Computed values

MgO (Fm-3m), (001) surface, 10.4 Å film
functional: PBE
ionization energy: 5.16 eV
lab value: MgO (Fm-3m): ionisation energy = 6.7 eV (MIES)

ordered Sb2Se0.5Te2.5 (P2/m, #10), 2D sheet, number of layers: 1
functional: HSEsol
ionization energy: 5.26 eV

(100)-oriented ordered Zr0.5Ti0.5O2 surface (Pmma, #51), 9.7 Å thick
functional: r2SCAN0
ionization energy: 8.06 eV

(11-20)-oriented Al2GaPAs2 surface (P3m1, #156), 7.9 Å thick
functional: LDA
ionization energy: 5.44 eV

(110)-oriented TaAgS3 surface (Cmcm, #63), 6.6 Å thick
functional: PBE
ionization energy: 5.39 eV

4H-SiC (P63mc), (10-10) surface, 5.3 Å film, hydrogen-capped
functional: rev-vdW-DF2
ionization energy: 5.31 eV

Si2GeSn (R3m), (11-20) surface, 4.1 Å film, hydrogen-capped
functional: PBE+D3(BJ)
ionization energy: 4.98 eV

epsilon-gallium telluride, 2D sheet, number of layers: 1
functional: HSE06@PBE
ionization energy: 5.64 eV
lab value: GaTe (C2/m): ionisation energy = 4.95 eV

(100)-oriented orthorhombic perovskite strontium hafnate surface (Pnma, #62), 5.8 Å thick
functional: vdW-DF-C09
ionization energy: 4.66 eV

InB2N3 (R-3c, #167), 2D sheet, 3 layers thick
functional: HSE06@PBE
ionization energy: 6.23 eV

(10-10)-oriented Pb6SeTe5 surface (P-3m1, #164), 3.9 Å thick
functional: PBEsol
ionization energy: 4.50 eV

beta-gallium selenide (P6_3/mmc, #194), 2D sheet, 2 layers thick
functional: r²SCAN
ionization energy: 5.72 eV
lab value: GaSe (P-6m2): ionisation energy = 5.4 eV (ultraviolet photoemission in ultrahigh vacuum)

ZnSiN2 (R3m), (11-20) surface, 7.6 Å film
functional: PBEsol+D3(BJ)
ionization energy: 5.60 eV

Bi2Sb2SeTe5 (Pm, #6), 2D sheet, 3 layers thick
functional: LDA
ionization energy: 5.10 eV

3R-tungsten disulfide (R3m, #160), 2D sheet, 2 layers thick
functional: HSE06@PBE
remark: doubtful
ionization energy: 5.41 eV
lab value: WS2 (R3m): ionisation energy = 5.74 eV (film, 1 layer)

(11-20)-oriented AlIn2P2As surface (P3m1, #156), 4.1 Å thick
functional: LDA
ionization energy: 5.68 eV